Crystal, Symmetry, System, Method, Remark, top zone-centre optical mode [cm^-1], lab value
BAlAsBi, P3m1, -, PBE, without LO-TO splitting, 570, -
Tl2ClI, -, "sheet, +3% biaxial strain in its plane", PBE, without LO-TO splitting, 148, -
Mo2Co, Fm-3m, -, SevenNet-l3i5 (machine-learned potential), not the ground state; without LO-TO splitting, 230, -
2H-AlCuO2, P6_3/mmc, under biaxial strain of -1.2% in the (0001) plane, PBEsol, without LO-TO splitting, 849, "unstrained AlCuO2 (delafossite, R-3m): highest zone-centre phonon = 767 cm⁻¹ (powder, Raman spectroscopy)"
CrMoO3S3, Pm, -, PET-OMAD-S+D3(BJ) (machine-learned potential), without LO-TO splitting, 944, -
H6KLuMg, P3m1, -, PBEsol, without LO-TO splitting, 1379, -
CuLiS, P6_3/mmc, under biaxial strain of +1% in the (0001) plane, PBE, without LO-TO splitting, 344, -
Ba3Cl4O2Sr, Cm, -, MACE-MPA-0 (machine-learned potential), without LO-TO splitting, 420, -